Calculated properties

In the lab, KNa2Sb (Fm-3m) shows a band gap of 1.0 eV (cubic, AlCu2Mn type, p-type). HSE06 predicts that KNa2Sb in Fm-3m has a theoretical Eg^dir of 1.392 eV.
HISS gives CdZnS2 in R3m a theoretical Eg^dir of 2.919 eV.
CAM-B3LYP gives Cs2Li2SSe in P4mm a theoretical Eg^dir of 6.212 eV.
PBEsol0+SOC predicts that PbHg2ZnS4 in I-42m has a theoretical Eg^dir of 2.855 eV.
Experimentally, Sr2SnO4 (Cmce) has an optical gap of 4.6 eV (roughly, at an unstated temperature, by optical absorption). r2SCAN gives Sr2SnO4 in P21/m a theoretical Eg^dir of 3.122 eV.
Experimentally, unstrained Ga2O3 (β, C2/m) has a smallest direct gap of 4.9 eV (ARPES). HSE06 predicts that beta-Ga2O3 in C2/m (biaxially strained by -1.5% in the (010) plane) has a theoretical Eg^dir of 4.251 eV.
In the lab, GaN (F-43m) shows a band gap of 3.3 eV (zincblende, 0 K, direct). PBEsol predicts that zinc-blende GaN has a theoretical Eg^dir of 1.728 eV.
HSE06 gives MgCd2Se3 in Cmc21 (+2% biaxial strain in the (001) plane, other dimensions held) a theoretical Eg^dir of 2.072 eV, an E(ε) − E(0) of 7.649 meV/atom and a direction-averaged in-plane stress σip (positive for tension) of 2.093 GPa.
HISS gives LaH2I in R-3m (applied [11-20]–[1-100] shear of +4.5%) a theoretical Eg^dir of 3.659 eV.
HSE06 predicts that Mg3ZnO4 in P4/mmm (ε_[100] = -3%, uniaxial) has a theoretical Eg^dir of 5.350 eV.
GW (G0W0 from PBE) predicts that CaY2SnO6 in R3 (biaxially strained by +4.5% in the (10-10) plane) has a theoretical Eg^dir of 4.885 eV.
HSE06 predicts that SnGe4Si in Imm2 (at 3 GPa) has a theoretical Eg^dir of 0.662 eV.
PBEsol predicts that In3Al2P3As2 in R3m (1.5 GPa) has a theoretical Eg^dir of 0.738 eV.
DSH predicts that Ba2SrZr3O9 in P3m1 (same cell size and shape as Ba2SrTi3O9) has a theoretical Eg^dir of 6.501 eV.
HSE06 gives Rb2PdF3Cl in Amm2 (same cell size and shape as K2PdF3Cl) a theoretical Eg^dir of 3.638 eV.
r2SCAN+D4 gives Bi3AlS6 in R3m (same cell size and shape as Bi3AlSe6) a theoretical Eg^dir of 1.456 eV.
DD-r2SCANH+SOC predicts that SrPb2O2I2 in C2/m (biaxially strained by +1% in the (001) plane) has a theoretical Eg^dir of 3.793 eV.
Experiment gives BP (F-43m) a smallest direct gap of 4.25 eV (film, photo- and electroreflectance). r2SCAN0 gives wurtzite BP a theoretical Eg^dir of 4.437 eV.
ωB97X predicts that NaBeSb in P-6m2 has a theoretical Eg^dir of 5.901 eV.
HSE06 predicts that Bi3O4Cl in P4/mmm has a theoretical Eg^dir of 2.542 eV.
As measured, Bi2Se3 (tetradymite, R-3m) has a band gap of 0.27 eV (298 K). LDA predicts that Bi2Se3 in P21/m has a theoretical Eg^dir of 0.876 eV.
QSGW predicts that CsGeP in P3m1 has a theoretical Eg^dir of 1.028 eV.
M06 predicts that Mg5CdO6 in P2/m has a theoretical Eg^dir of 5.536 eV.
HSE06 predicts that InAl4Sb5 in I-4 has a theoretical Eg^dir of 1.802 eV.